Calculated properties

crystal & symmetry & system & observed & functional & result \\
\hline
CaSnHf2O6 & P4/mmm & constrained to the PbSnHf2O6 lattice & - & HSE06@PBE & calculated direct gap Eg,dir 4.032 eV \\
GeSb2Se4 & - & atomically thin sheet, ε_biax = -0.8% in plane & - & HSE06@PBE & calculated direct gap Eg,dir 0.791 eV \\
LaLuF6 & P2/m & - & - & PBE & calculated direct gap Eg,dir 6.561 eV \\
RbFeTe2 & C2/c & (100) in-plane biaxial strain of +1.5% & - & HSE06 & calculated direct gap Eg,dir 1.522 eV; maximum site-projected spin moment 3.574 μ_B \\
YGaO3 & C2/m & - & - & PBE & calculated direct gap Eg,dir 3.021 eV \\
beta-indium(II) selenide & - & - & band gap = 1.34 eV (single crystal, 17 K, optical absorption edge) & r2SCAN+rVV10+SOC & calculated direct gap Eg,dir 0.835 eV \\
ordered AlAs0.5Sb0.5 & R3m & - & - & PBE0 & calculated direct gap Eg,dir 1.721 eV \\
Ba3ZrHf2O9 & P4/mmm & (001) in-plane biaxial strain of -0.5% & - & HSE06@PBE & calculated direct gap Eg,dir 5.445 eV \\